Simulation summary

Pb5Se2Te3 [I4/mmm]
functional: PBEsol
average volume per atom: 31.5 A^3/atom

orthorhombic Al6 Cu1 Ru3 [Amm2]
functional: PBEsol
average volume per atom: 13.5 A^3/atom

hexagonal Fe1 Ge1 Ni1 [P-62m]
functional: r2SCAN+rVV10
average volume per atom: 12.4 A^3/atom

monoclinic Al1 Ga3 Zr3 [C2/m]
functional: r2SCAN
average volume per atom: 18.6 A^3/atom

monoclinic B3 Si2 Ti5 [C2/m]
functional: r2SCAN
average volume per atom: 13.4 A^3/atom

monoclinic O4 W1 Y1 [C2/c]
functional: r2SCAN
average volume per atom: 12.1 A^3/atom

Ti3Ir2NiGa3 [P-62m]
functional: r2SCAN+rVV10
average volume per atom: 14.4 A^3/atom

SnGe2Si3C2 [Cm]
functional: r2SCAN
average volume per atom: 16.9 A^3/atom

trigonal Ag1 Sb1 Sn1 [P3m1]
functional: r2SCAN+rVV10
average volume per atom: 24.9 A^3/atom

monoclinic Cd1 Hg1 O2 [C2/m]
functional: r2SCAN
average volume per atom: 16.6 A^3/atom
experimental value: volume 15.04 Å³/atom (diffraction)

monoclinic Ir5 Nb1 [P2/m]
functional: BLYP
average volume per atom: 15.7 A^3/atom

rhombohedral Cu1 Gd1 O2 [R-3m]
functional: r2SCAN
average volume per atom: 16.0 A^3/atom

Mg15Rh3CuHg2 [C2/m]
functional: HSE06
average volume per atom: 19.9 A^3/atom

Pt2Pd7 [P-62m]
functional: PBEsol
average volume per atom: 14.8 A^3/atom

Ag2SnTe3 [Cmc21]
functional: PBEsol
average volume per atom: 32.4 A^3/atom

orthorhombic Pb4 S3 Se1 [Cmmm]
functional: PBEsol
average volume per atom: 26.3 A^3/atom